At the r2SCAN+rVV10 level, potassium tetrachlorogallate [Pnna, no. 52] shows a volume of 27.8 Å³/atom. Experiment gives KGaCl4 (P21/c) a volume of 29.23 Å³/atom (297 K, diffraction).